Simulation summary

* V$_2$AgO$_6$ (No. 2), external pressure of 4 GPa: PET-OMat-S (machine-learned potential) volume 11.7 Å³/atom
* SrPtNi$_4$ (No. 187): GGA-PBEsol volume 14.9 Å³/atom
* PtZn$_8$ (No. 139), +2% (001) biaxial strain: r²SCAN volume 14.2 Å³/atom
* NbWS$_4$ (No. 160): rev-vdW-DF2 volume 18.4 Å³/atom
* Ca$_2$FeRu$_3$Si$_2$P$_2$ (No. 5): r²SCAN volume 15.9 Å³/atom
* ScHfNO$_2$ (No. 24), +1% (001) biaxial strain: HSE06 volume 12.3 Å³/atom
* C16H15 (P-1): HSE06+D3(BJ) (remark: doubtful: the cell isn't fully relaxed) volume 8.6 Å³/atom
* Sc$_5$AgS$_8$ (No. 216), -0.5% (111) biaxial strain: GGA-PBEsol volume 21.3 Å³/atom
* Hf$_2$Ir$_2$Co$_2$InPb (No. 115): GGA-PBEsol volume 16.2 Å³/atom
* TiPdGe (No. 62), -1.5% (100) biaxial strain: r²SCAN volume 15.3 Å³/atom; vs experiment: unstrained TiPdGe (P-62m): volume 15.52 Å³/atom (293 K, diffraction)
* beta-tellurium trioxide, under uniaxial strain of -1.6% in the [0001] direction: r²SCAN volume 11.5 Å³/atom; vs experiment: unstrained TeO3 (R-3c): volume 11.35 Å³/atom (diffraction)
* SrLiBi (No. 187): MS-PBEl volume 31.1 Å³/atom